rhombohedral LaAlO3 (R-3c) was studied in HSE06@PBE, where its calculated smallest direct gap equals 6.060 eV. Experiment gives LaAlO3 (R-3c) a band gap of 5.5 eV (rhombohedral perovskite, single crystal, 300 K, VUV optical absorption).
InAuTeSe (R3m, rhombohedral) (in the AuBiTeSe lattice) was studied in PBE, where its calculated band gap equals 0.00 eV.
MoHfTi₂C₄ (C2/m, monoclinic) (+2.4% uniaxial deformation along [010], cell otherwise fixed) was studied in PET-OMAD-S (machine-learned potential), where its energy relative to the unstrained cell equals 8.133 meV/atom and its uniaxial stress, positive in tension equals 10.31 GPa.
Within TPSS, AlSc₅N₆ (R3, rhombohedral) (in the Ga₅AlN₆ lattice) is found to have a calculated band gap of 3.23 eV.
ZrNF (F-43m) was studied in rSCAN (remark: without LO-TO splitting), where its highest zone-center phonon frequency equals 530 cm⁻¹.
Within MACE-MPA-0 (machine-learned potential), Cr3PtN (Pm-3m) (+3.6% biaxial strain in the (111) plane, other dimensions held) is found to have an energy relative to the unstrained cell of 27.35 meV/atom and a mean in-plane stress, positive in tension of 9.700 GPa.
Within PBEsol, SnHfSr₂O₆ (P4/m, tetragonal) (remark: doubtful) is found to have a mean electron effective mass of 0.47 electron masses.
Within r2SCAN, In3GaSe3S (P3m1) (-1.2% biaxial strain in the (0001) plane) is found to have a calculated band gap of 1.13 eV.
Within PET-OMat-S+D3(BJ) (machine-learned potential), AsSb₃Se₂Te₄ (R3m, rhombohedral) is found to have a volume of 29.0 Å³ per atom.
ZrV (Pm-3m, cubic) (+2.4% uniaxial deformation along [001]) was studied in PBE+rVV10L, where its volume equals 18.9 Å³ per atom.
Ti₇ZrN₄ (Amm2, orthorhombic) was studied in RPBE, where its formation energy equals -1.31 eV per atom.
Within r2SCAN, Cu₂Se (Pn-3m, cubic) (pressurized to 1.5 GPa) is found to have a volume of 22.6 Å³ per atom. Experiment gives Cu2Se (F-43m) at ambient pressure a volume of 16.60 Å³/atom (diffraction).